Computed values

Q: What does PET-OMat-S (machine-learned potential) give for GaAlN2 (space group P4/mmm) (-1.2% biaxial strain in the (001) plane)?
A: The mean atomic volume is 9.0 Å3/atom.

Q: What does DFT (PBEsol) give for tetragonal ordered Cd0.5Zn0.5S (space group P-4m2) ((001) in-plane biaxial strain of -2.4%)?
A: The cell parameter a is 3.833 Å, the cell parameter along the c axis is 5.830 Å, the mass density is 4.689 g/cm^3, the average nearest-neighbor distance is 2.366 Å, the minimum first-shell distance around Cd is 2.500 Å and the d_max from Cd to its first coordination shell is 2.500 Å.

Task: estimate the DFT (PBEsol) result for tetragonal C1 N1 Ti1 W1 (space group P4/mmm).
Answer: ΔH_f -0.69 eV per atom

Task: estimate the PET-OMAD-S (machine-learned potential) result for B2 LaIn (remark: without LO-TO splitting).
Answer: highest Γ-point phonon frequency 101 cm-1

Task: estimate the PBEsol+D3 result for tetragonal Al2 As1 In1 P2 (space group I-4m2) (remark: doubtful).
Answer: CBM effective mass 0.32 m0

Task: estimate the DFT (PBE) result for ZrTe (space group P-6m2).
Answer: mean atomic volume 24.1 Å3/atom
In experiments on ZrTe (P-6m2), the volume is 23.68 Å³/atom (diffraction).

Q: What does DFT (PBEsol) give for Heusler YPd2Pb (space group Fm-3m)?
A: The average DOS within approximately ±0.2 eV of the Fermi level is 0.507 states/eV per atom, the mean Fermi velocity ⟨v_F⟩ is 5.582 10⁵ m/s, the Voigt–Reuss–Hill shear modulus is 25.94 GPa, the Young's modulus (Voigt–Reuss–Hill average) is 72.19 GPa, the elastic tensor component C11 is 131.1 GPa and the elastic tensor component C12 is 101.1 GPa.

Task: estimate the r2SCAN meta-GGA result for B2 RuAl (space group Pm-3m) (at 10 GPa).
Answer: λ 0.366 and electronic MFP λ_e (T = 300 K) 9.854 nm

Q: What does MS2 give for rhombohedral As2 Na1 Ta1 (space group R-3m) (remark: doubtful: it includes the strain energy of another functional's geometry)?
A: The ΔH_f is -0.40 eV per atom.

Q: What does MACE-MPA-0 (machine-learned potential) give for rhombohedral ordered Cs0.5Rb0.5O3Br (space group R3m) (remark: doubtful: it relaxed to a cell whose proportions differ from the given one's by over 8%)?
A: The mean atomic volume is 21.4 Å3/atom.

Task: estimate the DFT (PBEsol) result for rhombohedral perovskite KNbO3.
Answer: CBM effective mass 0.65 m0

Task: estimate the DFT (PBEsol) result for Ca1 O1 (ε_[111] = -0.8%, uniaxial).
Answer: lowest optical-branch frequency at the BZ center (negative for an imaginary mode) 278.6 cm-1

Task: estimate the GW (G0W0@PBE) result for Al2PAs (space group P3m1) (-2.4% biaxial strain in the (11-20) plane).
Answer: calculated minimum vertical band gap 2.436 eV

Task: estimate the PBEsol on HSE06 bands with spin–orbit coupling result for rhombohedral Al1 B1 P2 (space group R3m) (remark: doubtful).
Answer: orientation-averaged mobility of holes at 300 K 270.4 cm2/V·s, in-plane (ab) hole mobility at 300 K 362.6 cm2/V·s and out-of-plane (c-axis) hole mobility at 300 K 85.94 cm2/V·s

Q: What does Stillinger-Weber (force field) give for hexagonal ZnS (ε_[0001] = +0.5%, uniaxial)?
A: The energy difference ΔE with respect to the unstrained lattice is 0.092 meV/atom and the longitudinal stress in uniaxial tension (+) or compression (−) is 0.306 GPa.

Task: estimate the DFT-LDA result for cubic Cu2 Pt1 Ti1 (space group Fm-3m) (remark: without LO-TO splitting).
Answer: highest Γ-point phonon frequency 252 cm-1

Task: estimate the DFT (PBE) result for half-Heusler HfNiSi.
Answer: incompressibility 155 GPa

Task: estimate the DFT (PBEsol) result for hcp Y (space group P63/mmc).
Answer: elastic tensor component C13 23.67 GPa, elastic tensor component C33 85.04 GPa, elastic tensor component C44 26.92 GPa, Poisson's ratio ν_H in the Hill approximation 0.236, polycrystalline P-wave velocity 4.076 km s⁻¹ and polycrystalline transverse sound velocity 2.394 km s⁻¹
Experimentally, it has a C13 of 20 GPa (hexagonal, single crystal, 298 K), a C33 of 76.9 GPa, a C44 of 24.7 GPa (α, hcp, single crystal), a Poisson's ratio of 0.243 (polycrystal, 295 K), a longitudinal speed of sound of 4.38 km/s and a transverse speed of sound of 2.52 km/s.

Task: estimate the DFT (PBE) result for rutile GeO2.
Answer: calculated minimum vertical band gap 1.576 eV
In the lab, GeO2 (P42/mnm) shows an optical gap of 5.35 eV (rutile, direct-allowed transition).

Task: estimate the HSE06@PBE result for rock-salt SrS (space group Fm-3m) (-0.5% uniaxial strain along [001]).
Answer: calculated E_g 3.46 eV
Measurements on unstrained SrS (Fm-3m) find a band gap of 4.32 eV (an indirect gap, at an unstated temperature).

Q: What does DFT (PBEsol) give for antiperovskite Lu3InN (space group Pm-3m)?
A: The mean atomic volume is 19.8 Å3/atom.
Measurements on Lu3InN (Pm-3m) find a volume of 20.39 Å³/atom (diffraction).

Q: What does PET-OMAD-S (machine-learned potential) give for cubic P1 Zr1 (space group Fm-3m)?
A: The mean atomic volume is 17.9 Å3/atom.
In experiments on it, the volume is 18.30 Å³/atom (diffraction).

Q: What does GW (G0W0@PBE) give for half-Heusler TiCoSb (space group F-43m) ((001) in-plane biaxial strain of +2.4%)?
A: The calculated E_g is 1.33 eV.

Task: estimate the DFT (PBE) result for diamond cubic Si (space group Fd-3m) (at 2 GPa).
Answer: incompressibility 97 GPa
In experiments on Si (diamond, Fd-3m) at ambient pressure, the bulk modulus is 99 GPa.

Task: estimate the r2SCAN meta-GGA result for hexagonal Al1 C1 W1 Zr1 (space group P63mc).
Answer: mean atomic volume 14.9 Å3/atom

Q: What does r2SCAN meta-GGA give for tetragonal Ag1 Ir2 W1 (space group P4/mmm)?
A: The incompressibility is 231 GPa.

Task: estimate the DFT-LDA result for RuCu2 (space group I4/mmm) (remark: doubtful: it includes the strain energy of another functional's geometry).
Answer: ΔH_f 0.27 eV per atom

Q: What does DFT (PBEsol) give for rock-salt AgCl (space group Fm-3m)?
A: The calculated E_g is 0.72 eV.
Experiment gives AgCl (Fm-3m) a band gap of 3.0 eV.

Task: estimate the PET-OMat-S (machine-learned potential) result for HfWC (space group P3m1).
Answer: mean atomic volume 14.1 Å3/atom

Task: estimate the DFT (PBE) result for AlB2-type VB2 (space group P6/mmm).
Answer: mean atomic volume 7.9 Å3/atom
In experiments on VB2 (P6/mmm), the volume is 7.93 Å³/atom (295 K, diffraction).

Q: What does DFT (PBE) give for tetragonal Ca2 N1 Sb1 Sr1 (space group P4/mmm)?
A: The Voigt–Reuss–Hill shear modulus is 44.58 GPa, the Young's modulus (Voigt–Reuss–Hill average) is 104.5 GPa, the largest normal-mode wavenumber at the simulation cell's Brillouin-zone center is 303.5 cm-1, the Poisson's ratio ν_H in the Hill approximation is 0.173, the polycrystalline P-wave velocity is 5.268 km s⁻¹ and the polycrystalline transverse sound velocity is 3.314 km s⁻¹.

Q: What does DFT-LDA give for AlB2-type ScB2 (space group P6/mmm) (+2.25% shear strain between [11-20] and [1-100])?
A: The average DOS within approximately ±0.2 eV of the Fermi level is 0.305 states/eV per atom, the mean Fermi velocity ⟨v_F⟩ is 6.035 10⁵ m/s, the energy difference ΔE with respect to the unstrained lattice is 3.660 meV/atom and the stress in shear is 5.461 GPa.